| crystal | symmetry | case | method | remark | result | observed |
|---|---|---|---|---|---|---|
| rhombohedral In₃ScO₆ | R3̄ | R3̄ configuration, 50% heteroatomic pairs | PW91 | doubtful: it includes the strain energy of another functional's geometry | E − E(R3 ordering) 1.328 meV/atom | - |
| tetragonal AgIn₂ | I4/mmm | - | DFT-PBEsol | - | mean atomic volume 21.5 Å3/atom | AgIn2 (I4/mcm): volume = 22.17 Å³/atom (diffraction) |
| rock-salt PbTe | - | +2% [001] uniaxial strain | PET-OMAD-S (machine-learned potential) | - | E_strained − E_unstrained 4.209 meV/atom; longitudinal stress in uniaxial tension (+) or compression (−) 1.925 GPa | - |
| rhombohedral Ru₂CoNiSi₈ | R3m | - | DFT (LDA) | - | calculated bandgap 0.00 eV | - |
| K2TaNbO6 | P4/mmm | +1.2% uniaxial strain along [001] | DFT-HSE06 | - | calculated bandgap 2.76 eV | unstrained KTa0.5Nb0.5O3 (alloy): band gap = 3.6 eV |
| hexagonal H₄NF | P6₃mc | (0001) biaxial strain, ε∥ = +1%, ε⊥ = 0 | DFT (LDA) | doubtful | harmonic average of the effective mass of holes over crystal directions 5.715 m_0 | - |
| rhombohedral NbReS₂Se₂ | R3m | - | LDA (VWN) | doubtful: the average over energy may be far from the value at the Fermi level itself, and can even change the other way | DOS within ~0.2 eV of EF 0.665 states/eV per atom | - |
| cubic EuTe | Fm3̄m | - | r2SCAN+D4 | doubtful | DOS within ~0.2 eV of EF 0.462 states/eV per atom; spin polarization ratio near the Fermi energy 86.92 % | - |
| spinel In₂ZnO₄ | - | - | MACE-MPA-0 (machine-learned potential) | - | mean atomic volume 13.2 Å3/atom | - |
| IrPtNiAl3 | P4mm | - | PET-OMat-S (machine-learned potential) | - | mean atomic volume 13.5 Å3/atom | - |
| tetragonal HgMn | P4/mmm | with the lattice vectors of PtMn | revPBE | - | total magnetic moment per atom 0.00 Bohr magnetons per atom | - |
| rhombohedral PbVGe₂ | R3m | - | DFT-PBE | not the ground state | mean atomic volume 22.0 Å3/atom | - |
| monoclinic BaPdZnAs₂ | C2/m | biaxially strained by +1.6% in the (001) plane | revPBE | - | DOS within ~0.2 eV of EF 0.469 states/eV per atom | - |
| Ni5Cu3Al4 | P3m1 | at 10 GPa | MACE-MPA-0 (machine-learned potential) | - | mean atomic volume 11.3 Å3/atom | - |
| tetragonal Pb₂Zn₃P₂O₂ | I4/mmm | - | PBE+D3(BJ) | - | calculated bandgap 0.00 eV | - |
| trigonal PbZnSSe | P3m1 | - | WC | - | mean atomic volume 28.1 Å3/atom | - |
| monoclinic Pb₂Se₂VO₈Cl | P2₁ | shear strain of +1.5% between the [010] and [100] directions | DFT-r2SCAN | doubtful | harmonic average of the effective mass of holes over crystal directions 3.648 m_0 | - |
| LaScO3 | C2/m | -1% biaxial strain in the (100) plane | DFT-PBEsol | - | calculated bandgap 3.00 eV | unstrained LaScO3 (Pnma): band gap = 6.0 eV (onset of optical conductivity) |
| NbWS₂Se₂ | - | freestanding sheet, biaxially strained in plane by +1.6% | DFT-PBE | doubtful | work function Φ 5.46 eV | - |
| rhombohedral Bi₂MnFeO₆ | R3 | - | LAK | doubtful: it includes the strain energy of another functional's geometry | enthalpy of formation -1.59 eV/atom | - |
| tetragonal ScInN₂ | P4̄m2 | - | PET-OMat-S+D3(BJ) (machine-learned potential) | without LO-TO splitting | highest-frequency Γ mode without LO–TO splitting 583 cm⁻¹ | - |
| Ge2PBr | - | sheet | DFT (LDA) | - | electron band mass 0.17 m_0 | - |
| Ga2TeSe | R3m | -1.2% biaxial strain in the (0001) plane | DFT (LDA) | - | lowest zone-center optical phonon frequency (negative if imaginary) 52.58 cm⁻¹ | - |
| D019 Fe₃Ge | P6₃/mmc | - | DFT-PBE | - | total magnetic moment per atom 1.61 Bohr magnetons per atom | saturation moment per atom = 1.43 μB (Ni3Sn type) |
| orthorhombic Ga₂AlP₃ | Cmc2₁ | biaxially strained by +0.8% in the (100) plane | GFN1-xTB (tight binding) | - | E_strained − E_unstrained 1.235 meV/atom; half-trace of the in-plane stress tensor (compression negative) 1.114 GPa | - |
| orthorhombic Sr₂BiTaO₆ | Pmm2 | under 4 GPa pressure | DFT-PBEsol | doubtful | electron band mass 1.36 m_0 | - |
| corundum-type In₂O₃ | R3̄c | - | optB88-vdW | doubtful: it includes the strain energy of another functional's geometry | enthalpy of formation -1.79 eV/atom | formation enthalpy = -925.92 kJ/mol (α, 298 K) |
| wurtzite SiGe | - | - | DFT-PBE | - | Voigt–Reuss–Hill shear modulus 55.76 GPa; aggregate Young's modulus Y (VRH) 133.6 GPa; energy difference ΔE with respect to the Pmma phase 18.92 meV/atom; Poisson's ratio from the Hill-averaged bulk and shear moduli 0.198; Vickers hardness HV from an empirical formula 8.420 GPa | - |
| hexagonal Mg₂Ni | - | - | EAM (force field) | doubtful: it relaxed to a cell whose proportions differ from the given one's by over 8% | mean atomic volume 19.2 Å3/atom | volume = 17.25 Å³/atom (diffraction) |
| wurtzite BN | - | biaxially strained by +0.75% in the (0001) plane | DFT-PBEsol | - | E_strained − E_unstrained 2.151 meV/atom; half-trace of the in-plane stress tensor (compression negative) 7.829 GPa | - |
| tetragonal ZnO | P4₂/mnm | biaxially strained by +3% in the (001) plane | DFT-PBEsol | - | mean atomic volume 12.8 Å3/atom | unstrained ZnO (P63mc): volume = 11.90 Å³/atom (293 K, diffraction) |
| rhombohedral Mo₂CSi | R3̄m | - | vdW-DF-cx | doubtful: it includes the strain energy of another functional's geometry | enthalpy of formation -0.14 eV/atom | - |